GGA-PBEsol predicts that InGaSc₃AlN₆ (Cm) has a volume per atom of 13 A^3/atom.
PET-OMat-S (machine-learned potential) predicts that Sc₄AlGaN₆ (C2/m) has a volume per atom of 11 A^3/atom.
EAM (force field) gives C14 ZrAl₂ (P6₃/mmc) a volume per atom of 19 A^3/atom.
GGA-PBEsol gives Na₃VO₄ (I-42m) a volume per atom of 15 A^3/atom.
PBE+D3(BJ) gives Sb₈Te₄SeS₇ (Pm) a volume per atom of 27 A^3/atom.
GGA-PBEsol predicts that Tl₃InGa₂C₃ (P-62m) has a volume per atom of 19 A^3/atom.
When Ca3BN3 (P4/mmm) is measured, the volume is 14.78 Å³/atom (diffraction). SevenNet-0+D3(BJ) (machine-learned potential) predicts that Ca₃BN₃ (P4/mmm) has a volume per atom of 14 A^3/atom.
When Y2O3 (Ia-3) is measured, the volume is 14.91 Å³/atom (diffraction). GGA-PBEsol predicts that Y₂O₃ (R-3c) has a volume per atom of 14 A^3/atom.
DFT-LDA gives In₄Al₃GaS₃Se₅ (Pm) a volume per atom of 25 A^3/atom.
PET-OMat-S (machine-learned potential) predicts that Ta4AsP3 (C2) has a volume per atom of 16 A^3/atom.
PET-MAD-S 1.6 (machine-learned potential) predicts that ordered Hf₀.₅Ti₀.₅Si₂ (C2/m) has a volume per atom of 15 A^3/atom.
As measured, NiAl (Pm-3m) has a volume of 11.96 Å³/atom (diffraction). GGA-PBEsol predicts that B2 NiAl has a volume per atom of 12 A^3/atom.
GGA-PBE predicts that SnGe₃Hf₂N₈ (Pm) has a volume per atom of 15 A^3/atom.
PBE+D3(BJ) predicts that ordered Hf₀.₅Zr₀.₅O₂ (C2/m) has a volume per atom of 14 A^3/atom.
Experimentally, ZnO (P63mc) has a volume of 11.80 Å³/atom (diffraction). r2SCAN meta-GGA gives rock-salt ZnO (Fm-3m) a volume per atom of 10 A^3/atom.
r²SCAN+SOC predicts that Sr2SnBiP2 (P4mm) has a volume per atom of 30 A^3/atom.
PET-MAD-S 1.6 (machine-learned potential) predicts that Na8Tl2ClF7Br2 (Pm) has a volume per atom of 18 A^3/atom.
PBE+D3(BJ) gives SrCa₂F₆ (C2/m) a volume per atom of 15 A^3/atom.
GGA-PBE predicts that NbVO₅ (Pmc2₁) has a volume per atom of 16 A^3/atom.
PET-OMat-S (machine-learned potential) predicts that CoNiAl₂ (Pmc2₁) has a volume per atom of 12 A^3/atom.
GGA-PBE gives TiCuAl₄ (Amm2) a volume per atom of 15 A^3/atom.
SevenNet-l3i5 (machine-learned potential) predicts that KFe₂As₂ (I4/mmm) has a volume per atom of 20 A^3/atom.
WC gives ordered Zn₀.₅Cd₀.₅O (P-4m2) a volume per atom of 14 A^3/atom.
GGA-PBE predicts that AlB₃N₂AsP (Cm) has a volume per atom of 15 A^3/atom.
As measured, AlAs (F-43m) has a volume of 22.67 Å³/atom (diffraction). GFN1-xTB (tight binding) predicts that AlAs (I-4m2) has a volume per atom of 22 A^3/atom.
GGA-PBE gives Ti₃WCu₄ (I4mm) a volume per atom of 14 A^3/atom.
MACE-MPA-0 (machine-learned potential) predicts that YScSi₂O₇ (C2) has a volume per atom of 13 A^3/atom.
rev-vdW-DF2 predicts that MoWReS₆ (Cm) has a volume per atom of 18 A^3/atom.
GGA-PBE gives IrNi₃Ge₂Si₂ (Pm) a volume per atom of 14 A^3/atom.
r2SCAN meta-GGA gives Na₆S₅O (P31m) a volume per atom of 21 A^3/atom.
Experimentally, HfSi (Pnma) has a volume of 16.97 Å³/atom (diffraction). SevenNet-l3i5 (machine-learned potential) predicts that FeB-type HfSi (Pnma) has a volume per atom of 17 A^3/atom.
GGA-PBE gives Hf₂PbSi₃N₈ (Pm) a volume per atom of 14 A^3/atom.